Simulation summary

We ran r²SCAN on Mn2Ga2C in P63/mmc and found that its mass density is 6.89 g/cm3, its E<sub>hull</sub> (compound itself excluded from the hull) is 83 meV per atom, its cohesive energy of the solid is 4.06 eV/atom and its density of states at the Fermi level is 0.37 per eV per atom.
As measured, Zn2SiO4 (R-3) has a formation enthalpy of -1643 kJ/mol (298 K, Kubaschewski's thermochemical tables). We ran HSE06 on cubic Zn<sub>2</sub>SiO<sub>4</sub> (zinc silicate) in No. 227 and found that its formation energy is -2.04 eV/atom.
When trigonal Ti<sub>2</sub>N<sub>2</sub>S(0001) in No. 164 is calculated with r²SCAN, the E<sub>surf</sub> is 0.70 J m-2.
We ran r²SCAN on triclinic B<sub>46</sub>C<sub>13</sub> in No. 1 and found that its incompressibility is 251 GPa.